Calculated properties

formula & symmetry & case & theory & remark & result & experiment \\
\hline
Bi2STeCl2 & P3m1 & Br substituting for Cl (site 1 of 2), 1 in 8 & LDA & doubtful: it includes the strain energy of another functional's geometry & substitutional energy 0.2 eV & - \\
Sn$_{4}$Rh$_{3}$ & R$\bar{3}$m, rhombohedral & - & SG4 & - & N(E) within ~0.2 eV of E$_{F}$ 0.446 states/eV per atom & - \\
potassium chromite & C2/m, monoclinic & $\mathrm{Sn_{Cr}}$, sublattice concentration 1/8 & r²SCAN & doubtful: the run may have ended in a false, metastable or unconverged electronic or spin state & total spin magnetic moment of the cell 2 Bohr magnetons & - \\
potassium hexafluoroiridate(IV) & P$\bar{3}$m1, trigonal & - & r²SCAN & - & largest atomic spin magnetic moment 0.603 Bohr magnetons & - \\
RhBaO$_{6}$I & P312, trigonal & neutral $\mathrm{Rh_{i}}$, 27-site supercell, all Δμ = 0 relative to the elemental phases & TM & doubtful: it includes the strain energy of another functional's geometry & formation energy E$_{f}$ 3.2 eV & - \\
YbCdSn & P-62m & (10-10) surface, 19.4 Å film & HSE06 & - & computed VBM–CBM gap 0.0 eV & bulk YbCdSn (P-62m): band gap 0 eV (a metal, no gap) \\
TaCuSrS$_{4}$(110) slab & P2$_{1}$/m, monoclinic & 9.2-Å-thick slab & r²SCAN & - & ionisation energy 5.6 eV & - \\
BaRhAl6 & P4/mmm & neutral Rh interstitial, 32-atom cell & r2SCAN+SOC & - & N(E) within ~0.4 eV of E$_{F}$ 0.376 states/eV per atom & - \\
Ni$_{7}$Ru & Fm$\bar{3}$m, cubic & $\mathrm{Ir_{Ru}}$, sublattice concentration 1/4 & PBEsol & - & substitutional energy -0.5 eV & - \\
Ru2PtAg & Cm & neutral Pt-on-Ag antisite, 36-atom cell & PBEsol & - & N(E) within ~0.4 eV of E$_{F}$ 0.889 states/eV per atom & - \\
NiFeTe & P$\bar{3}$m1, trigonal & free-standing 2D crystal, 1 ML & r2SCAN+rVV10 & doubtful: differences from other cells or methods may come from unequal k-meshes, smearings or other settings & largest atomic spin magnetic moment 2.949 Bohr magnetons & - \\
VHfO$_{4}$ & P2/c, monoclinic & - & HSE06 & - & a-axis lattice constant 4.837 angstrom; b lattice parameter 5.110 angstrom; lattice parameter c 4.993 angstrom; mass density 7.952 g/cc; average nearest-neighbor distance ⟨d$_{NN}$⟩ 1.884 angstrom; conventional unit cell angle β 96.88 deg & - \\
GaNiTa & - & (110)-oriented slab, ca. 12 Å thick, outermost gallium exchanged for aluminum & HSE06 & - & work function Φ 4.4 eV & - \\
V$_{2}$Ta$_{3}$N$_{5}$ & P$\bar{6}$m2, hexagonal & neutral $\mathrm{v_{Ta}}$ (site 1 of 2), simulation box of 40 atoms & TASK & - & N(E) within ~0.4 eV of E$_{F}$ 0.160 states/eV per atom & - \\
Ga$_{3}$Ru$_{2}$Mg$_{3}$ & P$\bar{6}$2m, hexagonal & neutral $\mathrm{Ga_{Mg}}$, simulation box of 24 atoms & SCAN & - & N(E) within ~0.4 eV of E$_{F}$ 0.463 states/eV per atom & - \\
Hf$_{4}$GeC$_{2}$P(11$\bar{2}$0) slab & P$\bar{6}$m2, hexagonal & 8.3-Å-thick slab & rev-vdW-DF2 & doubtful: it includes the strain energy of another functional's geometry & surface energy 2.6 J m-2 & - \\
IrCo2Ni & - & (11-20) film, about 8 Å thick, with Pt for the outermost Co & TM & - & magnetic moment 0.9 μ_B/atom & - \\
BiRuPb$_{2}$O$_{6}$ & P2$_{1}$/c, monoclinic & - & r²SCAN & not the ground state & ΔH$_{f}$ -1.2 eV atom⁻¹ & - \\
Cd$_{4}$Rh$_{3}$Pd$_{5}$Ba$_{4}$ & Cm, monoclinic & - & r2SCAN+D3(BJ) & - & computed VBM–CBM gap 0.0 eV & - \\
Sr$_{3}$BaSeTe$_{3}$ & Amm2, orthorhombic & - & HSEsol & doubtful & m$_{e}$* 0.36 mₑ & - \\
ZrKRbCl$_{6}$ & I$\bar{4}$, tetragonal & - & HSE06 & - & computed VBM–CBM gap 5.1 eV & - \\
PbBiO2Cl & Cmcm & (110) surface, 15.3 Å film & LAK & - & ionisation energy 5.5 eV & - \\
Hf$_{3}$Y$_{5}$N$_{8}$ & R$\bar{3}$m, rhombohedral & neutral $\mathrm{V_{N}}$ (next to 3 Hf and 3 Y), simulation box of 32 atoms & PBEsol & - & N(E) within ~0.4 eV of E$_{F}$ 0.226 states/eV per atom & - \\
CsLaTe2 & R3m & S substituting for Te (site 1 of 2), 1 in 14 & HSE06 & doubtful: it includes the strain energy of another functional's geometry & substitutional energy -0.6 eV & - \\
MoTa$_{3}$AsP$_{3}$ & Amm2, orthorhombic & - & SevenNet-l3i5 (machine-learned potential) & - & Voigt–Reuss–Hill shear modulus 102.9 GPa; VRH Young's modulus 265.4 GPa; Poisson's ratio (Hill) 0.289 & - \\
Al$_{2}$InNi$_{3}$ & - & (110)-oriented slab, ca. 8 Å thick, in the ordered crystal's own setting, outermost Al sites occupied by Mg & r²SCAN & - & N(E) within ~0.2 eV of E$_{F}$ 0.452 states/eV per atom & - \\
Cu$_{3}$Pd$_{4}$Pt & Pmma, orthorhombic & neutral $\mathrm{V_{Pt}}$, simulation box of 32 atoms & r²SCAN & - & N(E) within ~0.4 eV of E$_{F}$ 0.909 states/eV per atom & - \\
IrLa$_{2}$Ca$_{2}$ & P2/m, monoclinic & $\mathrm{Rh_{Ir}}$, sublattice concentration 1/6 & r²SCAN & - & substitutional energy 0.2 eV & - \\
In$_{3}$Se$_{2}$S$_{2}$(010) slab & C2/m, monoclinic & 5.8-Å-thick slab & r²SCAN & - & average nearest-neighbor distance ⟨d$_{NN}$⟩ 2.572 angstrom; separation of the film's two opposite outermost atomic planes 4.337 angstrom; min. internuclear distance 2.463 angstrom & - \\
PtFe$_{2}$(001) slab & I4$_{1}$/amd, tetragonal & 16.9-Å-thick slab & r²SCAN & - & work function Φ 4.6 eV & - \\
CuNi$_{3}$S$_{8}$ & R$\bar{3}$, rhombohedral & neutral $\mathrm{V_{S}}$ (next to 3 Ni and 1 S), 24-site supercell, all Δμ = 0 relative to the elemental phases & mBEEF & doubtful: it includes the strain energy of another functional's geometry & formation energy E$_{f}$ 0.3 eV & - \\
Sn$_{5}$Si$_{7}$ & Pmm2, orthorhombic & neutral $\mathrm{V_{Si}}$ (site 3 of 7), 24-atom host supercell, Sn-rich regime & r²SCAN & - & formation energy E$_{f}$ 2.7 eV & - \\